First-principles data

Within r2SCAN+D3(BJ)-ATM+SOC, Zn5S4Te (P3m1) (-1% uniaxial strain along [1-100]) is found to have a calculated minimum direct energy gap of 0.330 eV.

Within PBEsol, AlF6Ir (#148) is found to have a calculated minimum direct energy gap of 2.170 eV.

Within HSE06, Al2N6Sc3Y (#164) is found to have a calculated minimum direct energy gap of 2.167 eV.

Within PBEsol, NaLi2AgI4 (I-42m) (-4.5% uniaxial strain along [110], other dimensions held) is found to have a calculated minimum direct energy gap of 3.022 eV.

Hg2MgN4W (#121) was studied in evGW@r2SCAN, where its calculated minimum direct energy gap equals 1.925 eV.

Within rSCAN, LaAgOS (P4/nmm) is found to have a calculated minimum direct energy gap of 1.699 eV.

Within evGW@r2SCAN, AlInPSb (#25) is found to have a calculated minimum direct energy gap of 1.094 eV.

Al2Ga3LuP6 (#156) was studied in HSE06, where its calculated minimum direct energy gap equals 2.172 eV.

AsClS (#156) was studied in HSEsol, where its calculated minimum direct energy gap equals 2.015 eV.

Within LDA (VWN), tellurium dioxide (#43) is found to have a calculated minimum direct energy gap of 3.897 eV. Measurements on TeO2 (alpha-TeO2 (paratellurite), P41212) find a smallest direct gap of 3.79 eV (powder, diffuse reflectance spectroscopy).

As5Ga6InSb2 (#44) (-2% biaxial strain in the (001) plane) was studied in HSEsol, where its calculated minimum direct energy gap equals 0.618 eV, its strain-induced change in total energy equals 7.161 meV per atom and its direction-averaged in-plane stress σip (positive for tension) equals -2.392 GPa.

Within PBEsol, BaBeCaSb2 (#36) (+1.6% biaxial strain in the (100) plane) (remark: doubtful: the gap is so narrow that the bands may be crossed or inverted) is found to have a calculated minimum direct energy gap of 0.387 eV.